C1 Mo1 Zr2 (space group P63/mmc, No. 194); r²SCAN (remark: without LO-TO splitting); top optical phonon: 516 cm-1
rock-salt CaSe (space group Fm-3m), -2% biaxial strain in the (001) plane; GGA-PBEsol (remark: without LO-TO splitting); top optical phonon: 208 cm-1; vs measured: unstrained CaSe (Fm-3m): highest zone-centre phonon = 168 cm⁻¹ (single crystal, infrared reflection)
Ge1 Pt1 Zr1 (space group F-43m, No. 216), -2% uniaxial strain along [110]; GGA-PBEsol (remark: without LO-TO splitting); top optical phonon: 219 cm-1
antiperovskite Ca3NBi (space group Pm-3m); GGA-PBEsol (remark: without LO-TO splitting); top optical phonon: 303 cm-1
B2 YAu (space group Pm-3m); GGA-PBEsol (remark: without LO-TO splitting); top optical phonon: 105 cm-1
hexagonal VB2, +1.5% uniaxial strain along [11-20], other dimensions held; GGA-PBEsol (remark: without LO-TO splitting); top optical phonon: 929 cm-1
anti-NiAs-type NbN, +2% biaxial strain in the (0001) plane; r²SCAN (remark: without LO-TO splitting); top optical phonon: 643 cm-1
rutile GeO2 (space group P42/mnm), -2.4% biaxial strain in the (001) plane; GGA-PBEsol (remark: without LO-TO splitting); top optical phonon: 863 cm-1; vs measured: unstrained GeO2 (rutile, P42/mnm): highest zone-centre phonon = 870 cm⁻¹ (single crystal, B2g, Raman)
alpha-CaF2; GGA-PBEsol (remark: without LO-TO splitting); top optical phonon: 320 cm-1; vs measured: highest zone-centre phonon = 320 cm⁻¹ (fluorite, Raman spectroscopy)
ZrNbC (space group R3m); SevenNet-l3i5 (machine-learned potential) (remark: without LO-TO splitting); top optical phonon: 517 cm-1
wurtzite ZnS, at 7.5 GPa; PET-OMAD-S (machine-learned potential) (remark: without LO-TO splitting); top optical phonon: 383 cm-1; vs measured: ZnS (F-43m) at ambient pressure: highest zone-centre phonon = 277 cm⁻¹ (Raman scattering at room temperature)
B2 P1 Sb1 (space group P-4m2, No. 115), at 2 GPa; GGA-PBEsol (remark: without LO-TO splitting); top optical phonon: 714 cm-1